At the HSE06 hybrid DFT level, CdSiO3 (cadmium metasilicate) (space group Pmn21) (on the lattice of ZnSiO3) shows a calculated band-gap energy of 3.24 eV. When unstrained CdSiO3 (P21/c) is measured, the band gap is 5.1 eV (powder, 10 K, synchrotron UV-VUV luminescence excitation edge).
According to DFT (PBE), Sr2Ir2O5 (space group P4/mmm) has a mean density of states in a window of roughly ±0.2 eV centred on EF of 0.651 states/eV per atom, a degree of spin polarisation around EF of -25.25 % and a largest local magnetic moment (spin contribution) of 0.625 μB.
According to DFT (PBE), B4 Ta1 W1 (space group P-6m2) has a mean atomic volume of 9.5 Å^3/atom.
According to DFT (PBEsol), Cs2 Mn1 Se2 (space group Ibam) (on the lattice of Cs2MnTe2) (remark: doubtful) has a hole eff. mass (directional harmonic avg.) of 1.335 mₑ.
According to DFT-LDA, Cu1 Th2 (space group I4/mcm) (on the lattice of Th2Au) has a mean density of states in a window of roughly ±0.2 eV centred on EF of 1.355 states/eV per atom.
According to rSCAN, Fe4N (tetrairon nitride) (space group Pm-3m) (+1% uniaxial strain along [001]) has a mean density of states in a window of roughly ±0.2 eV centred on EF of 0.594 states/eV per atom, a degree of spin polarisation around EF of -69.79 % and a largest local magnetic moment (spin contribution) of 3.045 μB. Experimentally, unstrained Fe4N (γ' antiperovskite, Pm-3m) has an ordered moment of 2.98 μB (for Fe, corner site Fe I).
At the TPSS level, ZnPt (space group P213) shows a mean density of states in a window of roughly ±0.2 eV centred on EF of 0.401 states/eV per atom.
At the DFT (PBEsol) level, Al2 Ru1 Ti1 W1 (space group I4mm) shows a calculated band-gap energy of 0.00 eV.
At the DFT (PBE) level, Li4FeF7 (space group F-43m) shows an enthalpy of formation of -2.70 eV atom⁻¹.
According to DFT (PBE), S1 Se1 Zn2 (space group P-4m2) (-1% biaxial strain in the (001) plane) has a frequency of the lowest Γ-point optical mode (negative values denote imaginary frequencies) of 66.25 1/cm, an ε∞ (isotropic average) of 6.601 and a polarization-averaged long-wavelength refractive index of 2.569.
At the RPBE level, La1 Pd5 (space group P6/mmm) (on the lattice of LaCo5) shows a mean density of states in a window of roughly ±0.2 eV centred on EF of 0.625 states/eV per atom.
At the optB88-vdW level, GeSiN2O (space group Cm) (-1.5% uniaxial strain along [010]) shows a calculated band-gap energy of 3.32 eV.